Simulation summary

- MgZnSe2 (R3m): DFT (PBEsol) K0 55 GPa
- hexagonal La2O3 (P-3m1), (0001) surface, 6.0 Å film: DFT (PBEsol) calculated band gap Eg 3.93 eV; vs experiment: bulk La2O3 (P-3m1): band gap = 5.5 eV (optical edge)
- FeCoSi4 (R-3m), (11-20)-oriented surface, d_slab = 5.6 Å: DFT (PBEsol) (remark: doubtful) DOS within ~0.2 eV of EF 0.546 states/eV per atom
- Ru4Te5Se3 (R3): PET-OMat-S (machine-learned potential) isotropic shear modulus μ (Hill approximation) 74.25 GPa, Hill-averaged Young's modulus 184.9 GPa, frequency of the highest optical mode at Γ in the computed cell 248.3 cm-1, excess enthalpy over a mechanical mixture of Pa-3 RuTe2 and Pa-3 RuSe2 21.23 meV/atom, Voigt-Reuss-Hill Poisson ratio ν_VRH 0.245, aggregate compressional wave velocity VP 5.081 km s⁻¹
- PbSnSSe (R3m): DFT (PBEsol) (remark: without LO-TO splitting) highest Γ-point phonon frequency 183 cm-1
- La2AgCuSi2 (P-6m2): DFT (PBEsol) unit-cell parameter a 4.241 Å, unit-cell edge length c 8.411 Å, density ρ 6.407 g/cm³, average nearest-neighbor distance 2.692 Å, minimum atomic pair distance r_min 2.448 Å
- FeCoAs2 (Pmn2_1), (010)-oriented surface, d_slab = 5.2 Å: DFT (PBEsol) (remark: doubtful) DOS within ~0.2 eV of EF 1.127 states/eV per atom
- CdHgSTe (P3m1), neutral Cd vacancy, under +0.8% of biaxial strain in the (0001) plane (on the ordered crystal's own axes), 36-atom cell, from the pure elements: DFT (PBE) (remark: doubtful: it includes the strain energy of another functional's geometry) defect formation enthalpy ΔHf 1.69 eV
- InTi2N MAX phase, N-site C, 12.5% C doping: DFT (PBE) DOS within ~0.4 eV of EF 0.523 states/eV per atom
- InGa3Se2S2 (P3m1), Se-site Sb (site 1 of 2), substitution level 1/8: SevenNet-l3i5+D3(BJ) (machine-learned potential) substitution energy 1.55 eV
- cubic BP, B-site Hg, substitution level 1/27: DFT (PBEsol) (remark: doubtful) M_tot per cell 0.399 Bohr magnetons, maximum site-projected spin moment 0.047 Bohr magnetons
- Ga2NP (P3m1): PBEsol+D3(BJ) DOS within ~0.4 eV of EF 0.073 states/eV per atom
- L10 NiPt, (110)-oriented surface, d_slab = 5.7 Å: DFT (PBEsol) work function 5.43 eV
- Au2As2P (C2/m): DFT-LDA (remark: doubtful: it includes the strain energy of another functional's geometry) excess enthalpy over a mechanical mixture of C2/m Au2P3 and C2/m Au2As3 65.27 meV/atom
- tetragonal ZrO2, (100)-oriented surface, d_slab = 3.6 Å: DFT (PBE) electron affinity 2.74 eV; vs experiment: ZrO2 (phase not stated): electron affinity = 2.07 eV
- zinc blende Si0.5Ge0.5, neutral Ge monovacancy, 54-atom simulation cell, Ge-rich chemical potentials: revPBE (remark: doubtful: it includes the strain energy of another functional's geometry) defect formation enthalpy ΔHf 2.74 eV
- YTeCl (P6_3mc), (11-20)-oriented surface, d_slab = 8.5 Å: DFT (r2SCAN) electron affinity 3.40 eV
- α-NiS (P63/mmc), (11-20) surface, 5.1 Å film: DFT (PBE) surface energy per unit area 0.62 J/m^2
- TaMoS4 (P-6m2): PBE+D3(BJ) (remark: doubtful) DOS within ~0.4 eV of EF 0.332 states/eV per atom
- Fe3Co2 (Fmmm): PET-OMat-S (machine-learned potential) isotropic shear modulus μ (Hill approximation) 84.57 GPa, Hill-averaged Young's modulus 217.2 GPa, Voigt-Reuss-Hill Poisson ratio ν_VRH 0.284, aggregate compressional wave velocity VP 5.820 km s⁻¹, transverse elastic wave velocity in the polycrystal 3.194 km s⁻¹, Debye temperature from elastic constants 470.6 K
- NbS2Br2 (P-1), sheet, N = 2 layers: HSE06@PBE E_vac − E_VBM 5.89 eV
- MnFeGe2 (P21): PET-OMat-S (machine-learned potential) K0 120 GPa
- CdP4 (P2_1/c), (010)-oriented surface, d_slab = 5.1 Å: DFT (PBEsol) (remark: doubtful: the cells may differ in a second way, such as a distortion that only some of them made, so their differences needn't come from the stated change) electron affinity 4.84 eV
- In3As2Sb (P3m1), neutral In-on-Sb antisite, 24-atom cell, from the pure elements: PBE+D3 (remark: doubtful: it includes the strain energy of another functional's geometry) defect formation enthalpy ΔHf 0.92 eV